DFT results

| Compound | Symmetry | Case | Theory | Remark | Volume [A^3/atom] | measured |
|---|---|---|---|---|---|---|
| CoMoPt₂ | Cmcm | - | r2SCAN meta-GGA | - | 14 | - |
| double perovskite Ba2ScNbO6 | Fm-3m | at 4 GPa | DFT (PBEsol) | - | 13 | - |
| TaV2MoO6 | R3 | at 7.5 GPa | r²SCAN+rVV10 | doubtful | 11 | - |
| Mg₂Pd₃Si | R3̄m | - | DFT (PBEsol) | - | 16 | - |
| AsI₅Pb₄ | C2/m | - | HSE06 hybrid DFT | - | 41 | - |
| Si₂TiZr₂ | P4/mbm | - | r2SCAN meta-GGA | - | 18 | - |
| Mo₈Pd | I4/mmm | - | EAM (force field) | - | 16 | - |
| Zr2Mo | Fmmm | - | DFT (PBEsol) | - | 19 | - |
| NbSiTa₂ | Ama2 | - | TM | - | 16 | - |
| AlPd₂Sn₃ | Pn3̄m | - | DFT (PBEsol) | - | 21 | - |
| gallium monochloride (GaCl) | Cmcm | uniaxial [001] strain of -0.8% | HSE06+D3(BJ) | doubtful: it relaxed to a cell whose proportions differ from the given one's by over 8% | 25 | - |
| LaZnSi | P-6m2 | - | optB88-vdW | - | 23 | - |
| HIrSSe | R3m | - | vdW-DF2 | - | 20 | - |
| AlAu₆Ta | P4/mmm | - | AM05 | - | 17 | - |
| Pb3HfTi2O9 | P4mm | - | r2SCAN meta-GGA | - | 13 | - |
| thortveitite-type scandium disilicate | - | uniaxial [001] strain of +1% | DFT (PBEsol) | - | 11 | unstrained Sc2Si2O7 (C2/m): volume = 11.47 Å³/atom (diffraction) |
| Mg3ZnGe4As8 | P1 | - | HISS | - | 24 | - |
| Au₂CoIrSr₈ | I4/mmm | - | DFT (PBEsol) | - | 33 | - |
| zinc-blende boron nitride | - | (111) in-plane biaxial strain of -1% | DFT (PBEsol) | - | 6 | unstrained BN (F-43m): volume = 5.91 Å³/atom (diffraction) |
| HfP₂Ru₂ | I4/mmm | - | DFT-LDA | - | 14 | - |
| scandium monoselenide (ScSe) | F4̄3m | - | r2SCAN meta-GGA | - | 27 | ScSe (Fm-3m): volume = 20.09 Å³/atom (diffraction) |
| Pt₅Re | Cmmm | - | DFT (PBEsol) | - | 15 | - |
| BaCu2GeS4 | P3121 | at 2 GPa | AM05 | - | 21 | BaCu2GeS4 (P31) at ambient pressure: volume = 21.65 Å³/atom (diffraction) |
| TiTaCoAl5 | P4/mmm | - | PET-OMat-S (machine-learned potential) | not the ground state | 15 | - |